How well do first-principles methods describe CaCu5-type LaCo5?

Bulk modulus
- calculated, r²SCAN: 125 GPa
- lab: 104 GPa (hexagonal CaCu5-type, powder, 300 K, angle-dispersive synchrotron x-ray diffraction in diamond anvil cell)

Lattice constant a
- calculated, PBE: 5.036 Å
- calculated, r²SCAN: 5.137 Å
- calculated, PBEsol: 4.928 Å
- lab: 5.109 Å (diffraction)
- lab: 5.105 Å
- lab: 5.12 Å
- lab: 5.11 Å

Lattice constant c
- calculated, PBE: 3.957 Å
- calculated, PBEsol: 3.926 Å
- calculated, r²SCAN: 3.84 Å
- lab: 3.97 Å (CaCu5 type)
- lab: 3.966 Å
- lab: 3.976 Å (CaCu5 type)

Net moment
- calculated, RPBE: 1.196 μB/atom
- calculated, r²SCAN: 1.308 μB/atom
- calculated, vdW-DF2: 1.135 μB/atom
- calculated, PBEsol: 1.125 μB/atom
- calculated, LDA: 1.087 μB/atom
- calculated, vdW-DF-C09: 1.085 μB/atom
- calculated, LAK: 1.273 μB/atom
- calculated, MS2: 1.255 μB/atom
- calculated, rVV10: 1.095 μB/atom
- calculated, revTPSS: 1.185 μB/atom
- calculated, WC: 1.135 μB/atom
- calculated, PW91: 1.171 μB/atom
- calculated, rSCAN: 1.313 μB/atom
- calculated, PBE: 1.148 μB/atom
- lab: 1.18 μB (saturation moment per atom, CaCu5 type)
- lab: 1.41 μB (saturation moment per atom, 4.2 K, magnetization)
- lab: 1.22 μB (saturation moment per atom)

Density
- calculated, revTPSS: 8.62 g/cm³
- calculated, PBEsol: 8.72 g/cm³
- calculated, r²SCAN: 8.18 g/cm³
- calculated, PBE: 8.285 g/cm³
- lab: 8.03 g/cm³ (approximate)
- lab: 7.983 g/cm³ (CaCu5 type, X-ray density)

Volume
- calculated, LAK: 15.92 Å³/atom
- calculated, vdW-DF2: 15.75 Å³/atom
- calculated, revTPSS: 13.93 Å³/atom
- calculated, RPBE: 14.88 Å³/atom
- calculated, SevenNet-0 (machine-learned potential): 14.53 Å³/atom
- calculated, PET-OMat-S (machine-learned potential): 14.48 Å³/atom
- calculated, CHGNet 0.3.0 (machine-learned potential): 14.5 Å³/atom
- calculated, MACE-MPA-0 (machine-learned potential): 14.59 Å³/atom
- calculated, AM05: 13.7 Å³/atom
- calculated, r²SCAN: 14.67 Å³/atom
- calculated, PBEsol: 13.76 Å³/atom
- calculated, rSCAN: 14.56 Å³/atom
- calculated, PBE: 14.5 Å³/atom
- calculated, PW91: 14.52 Å³/atom
- lab: 14.96 Å³/atom (diffraction)